Simulation summary

rhombohedral LaYSbP (space group R3m) | WC | electronic density of states near the Fermi level (within about 0.2 eV) 0.167 states/eV per atom | average Fermi velocity 5.366 10⁵ m/s
triclinic Ti$_{4}$NbW$_{3}$Cu$_{4}$ (space group P-1), at p = 5 GPa | HSE12s | calculated band gap 0.00 eV
monoclinic SrGeN$_{2}$O$_{8}$ (space group C2/m) | r2SCAN | m$_{e}$* 0.65 m0
ST12 germanium, under biaxial strain of +1.5% in the (100) plane | revPBE0 | calculated min. direct gap 1.490 eV | median energy of optical transitions 3.462 eV
monoclinic Pd$_{2}$PtCd$_{2}$O$_{8}$ (space group C2/m), same cell size and shape as Pd$_{2}$PtZn$_{2}$O$_{8}$ | HSE12 | energy at which optical absorption first reaches 10 per micrometre 3.564 eV | reflectance at 589 nm 19.77 % | RI at 589 nm 2.601 | k at 589 nm 0.000 | RI at 193 nm 2.524 | k at 193 nm 1.385
rhombohedral PtZnPb$_{2}$O$_{6}$ (space group R3) | PET-OMat-S (machine-learned potential) | lowest Γ-point phonon frequency excluding acoustic modes (imaginary reported as negative) 75.27 1/cm
BaIn2O4 (space group P21/m), -1.6% biaxial strain in the (100) plane | vdW-DF | calculated band gap 2.40 eV; vs measured: unstrained BaIn2O4 (monoclinic, P21/c): band gap 2.8 eV (powder, diffuse reflectance)
orthorhombic Sc$_{3}$CuO (space group Cmcm) | MACE-MPA-0 (machine-learned potential) | mean atomic volume 16.2 Å³/atom